First-principles data

* Tl3TaSe4 (I-43m, #217): r²SCAN+rVV10 volume per atom 30.5 Å3/atom
* TlFe3(SO4)2(OH)6 (R-3m, #166): r²SCAN+U volume per atom 10.6 Å3/atom [measured: TlFe3(SO4)2(OH)6 (R32): volume = 10.48 Å³/atom (183 K, diffraction)]
* Pd5HgSe (P4/mmm, #123): r²SCAN volume per atom 16.7 Å3/atom
* elpasolite Rb2NaGaF6: r²SCAN volume per atom 14.7 Å3/atom
* Cu2InSe2S (Cmc21, #36): r²SCAN volume per atom 21.9 Å3/atom
* itsiite (Ba2CaSi4B2O14): r²SCAN volume per atom 13.4 Å3/atom [measured: volume = 13.43 Å³/atom (diffraction)]
* Cs2CuMnCl6 (C2/m): r²SCAN volume per atom 28.1 Å3/atom
* LiBF4 (P3121, #152): r²SCAN volume per atom 12.2 Å3/atom [measured: volume = 12.67 Å³/atom (200 K, diffraction)]